First-principles data

[r2SCAN+rVV10] C₆H₃₄B₂₀N₂O₂ (space group No. 2): computed least direct gap = 3.28 eV
[HSE] La₂InRhO₆ (space group No. 14): computed least direct gap = 3.09 eV, computed band gap with spin-orbit coupling = 3.04 eV
[GW (G0W0@r2SCAN)] beta-BiNbO₄: computed least direct gap = 4.17 eV, quasiparticle weight at valence top = 0.76, quasiparticle weight at conduction bottom = 0.78, computed band gap with spin-orbit coupling = 4.04 eV, computed least direct gap with spin-orbit coupling = 4.04 eV [measured: band gap = 3.36 eV (powder, diffuse reflectance)]
[HSE] CsIrO4 (space group C2/c): computed least direct gap = 1.91 eV, computed band gap with spin-orbit coupling = 1.93 eV, computed least direct gap with spin-orbit coupling = 1.94 eV
[HSE] FrSb₂S₄ (space group No. 2): computed least direct gap = 2.33 eV, computed band gap with spin-orbit coupling = 1.95 eV, computed least direct gap with spin-orbit coupling = 2.32 eV
[r²SCAN] cascandite (CaScSi₃O₈(OH)): computed least direct gap = 5.91 eV
[r²SCAN] LiMgSbO₄ (space group No. 74): computed least direct gap = 3.53 eV, computed band gap with spin-orbit coupling = 3.33 eV
[HSE] Sr₃Ca₂Bi₄ (space group No. 14): computed least direct gap = 0.48 eV, computed band gap with spin-orbit coupling = 0.23 eV, computed least direct gap with spin-orbit coupling = 0.36 eV
[HSE] KCe(CO3)2 (space group C2/c): computed least direct gap = 4.42 eV
[HSE] Sr2AgFe2N3 (space group C2/c): computed least direct gap = 1.46 eV
[HSE] C₁₈H₁₈Eu₂N₂O₂₂ (space group No. 2): computed least direct gap = 2.82 eV
[GW (G0W0@r2SCAN)] Ag3Sn2Si3P6 (space group I-43m): computed least direct gap = 0.60 eV, quasiparticle weight at valence top = 0.76, quasiparticle weight at conduction bottom = 0.76, computed band gap with spin-orbit coupling = 0.54 eV, computed least direct gap with spin-orbit coupling = 0.59 eV